Calculated properties

Ca3Sc4O9 (R32) | an optimally tuned hybrid | calculated energy band gap: 6.58 eV
spinel MgRh2O4 (Fd-3m), temperature: 300 | HSE06 | largest principal value of the lattice thermal conductivity tensor at room temperature (HSE06, phonon BTE): 70.57 W m-1 K-1 | average lattice thermal conductivity without isotope scattering at room temperature from the Boltzmann transport equation using HSE06: 71.74 W m-1 K-1 | four-phonon scattering fraction for heat-carrying phonons at room temperature (BTE, HSE06): 3.0 % | phonon mean free path at 50% cumulative lattice thermal conductivity at room temperature (BTE, HSE06): 276.3 nm | κ_lat (a axis, 300 K, HSE06 BTE): 70.57 W m-1 K-1 | HSE06-BTE κ_l ∥ b at room temperature: 70.57 W m-1 K-1
CdGa10O16 (R3m), temperature: 300, grain: 20, mass of: Cd, mass: 24.3 | Boltzmann equation in r²SCAN, with Cd's mass set to 24.3 | Tr(κ_ph)/3 at room temperature from the phonon Boltzmann equation at the r2SCAN level, with one atomic species assigned a different mass: 7.92 W m-1 K-1 | maximum directional κ_L at room temperature from the r2SCAN phonon Boltzmann transport equation with one element's mass modified: 9.02 W m-1 K-1 | lattice thermal conductivity along the least conductive direction at room temperature (BTE, r2SCAN, one element's atomic mass modified): 7.37 W m-1 K-1 | ratio of κ_ph along the most conductive direction to that along the least conductive at room temperature with one element assigned a different mass (Boltzmann transport, r²SCAN meta-GGA): 1.22 | orientationally averaged lattice thermal conductivity κ_l at room temperature with monoisotopic elements and mass substitution on one species (Peierls–Boltzmann equation, r2SCAN): 7.96 W m-1 K-1 | mean relative phonon linewidth at room temperature (BTE, r2SCAN, one element's mass changed): 2.10 %
UIrGe (Pnma) | r²SCAN | B_0: 155 GPa
Hägg carbide (Fe5C2), (31-1) slab | r²SCAN | E_surf: 2.25 J/m²
CaLaGe3 (Fmmm) | r²SCAN | shear modulus: 31 GPa | elastic modulus (E): 78 GPa
Sr3Ge2O7 (P21/c) | r²SCANh | ε_s: 8.8
GaSi2O6 (P-1) | r²SCAN+rVV10 | magnetic moment per atom: 0.00 μB/atom
Mg3CdO4 (Pm-3m) | MPB, on r²SCAN with the gap of HSE06 | min. wavelength for anomalous dispersion (negative β_2) in a waveguide: 657 nm
η-Hf3N2 (R-3m) | r²SCAN | V/N: 13.9 Å3/atom
sodium tetrasulfide (110) (I-42d) | r²SCAN | E_surf: 0.32 J/m²
PbZrO4 (I41/a) | r²SCAN+rVV10 with the gap of HSE06, with independent particles | extinction coefficient k of the film at 365 nm: 0.16 | film refractive index at 365 nm: 2.81
Zr3HgO (221) (Pm-3m) | r²SCAN+rVV10 | E_surf: 1.84 J/m²
iron(II) fluoride (P42/mnm) | HSEsol | maximum magnetic moment on an individual atom: 3.43 μ_B | magnetization: 0.00 T | energetic preference for ferromagnetism over the lowest-lying alternative ordering: -24 meV per magnetic atom; vs expt.: ordered moment = 3.93 μB (rutile, single crystal, for Fe, high-energy nonresonant magnetic x-ray diffraction); FeF2 (amorphous): saturation moment per atom = 1.3 μB (film, approximate; saturated at high field, below 21 K, magnetization)
PbLu2Te4 (P2/m) | r²SCAN+rVV10 | shear modulus: 25 GPa | elastic modulus (E): 63 GPa
Ho2Ni2Cd3 (Cmmm) | r²SCAN, with independent particles | extinction coefficient k of the film at 193 nm: 1.69 | film refractive index at 193 nm: 0.72 | thickness giving an optical density (OD) of 3 at a wavelength of 193 nm: 68 nm